Calculated properties

| Crystal | Space group | System | experiment | Theory | Remark | Mean atomic volume [Å³/atom] |
|---|---|---|---|---|---|---|
| In3PAs2 | No. 8 | - | - | DFT-PBEsol | - | 27.3 |
| AlFeO3 | No. 161 | - | AlFeO3 (Pna21): volume = 9.85 Å³/atom (298 K, diffraction) | DFT-PBEsol | not the ground state | 9.3 |
| C10H12P2O8S2 | No. 2 | - | - | HSE06+D3(BJ) | - | 11.3 |
| Mg2ZnCdO4 | C2/m | - | - | DFT-PBEsol | - | 10.4 |
| Mg7In | P-6m2 | - | - | DFT-PBEsol | - | 22.4 |
| Li4SnS4 | I-42m | - | - | DFT-PBEsol | - | 21.0 |
| TiWN | No. 129 | - | - | rVV10 | - | 12.3 |
| ordered Sn0.75Si0.75Ge0.5C | No. 156 | - | - | r²SCAN+rVV10 | - | 16.7 |
| Mo3Co2Cu3 | No. 155 | - | - | MACE-MPA-0 (machine-learned potential) | - | 13.3 |
| Co3AgAu2Sb6 | No. 148 | - | - | DFT-r2SCAN | - | 19.9 |
| AgInTeSe | No. 1 | P1-type order, 58% pairs of dissimilar atoms | - | DFT-PBEsol | - | 30.1 |
| Li4Sc3InTe8 | No. 12 | - | - | DFT-PBEsol | - | 25.0 |
| TaPtSi | No. 189 | - | - | DFT-r2SCAN | - | 15.2 |
| Sr6CSeCl6 | No. 123 | - | - | WC | - | 29.1 |
| ordered Mg0.5Zn0.5O | No. 141 | - | - | SevenNet-l3i5 (machine-learned potential) | - | 9.9 |
| HfTaZr | I4mm | - | - | DFT-PBEsol | - | 20.2 |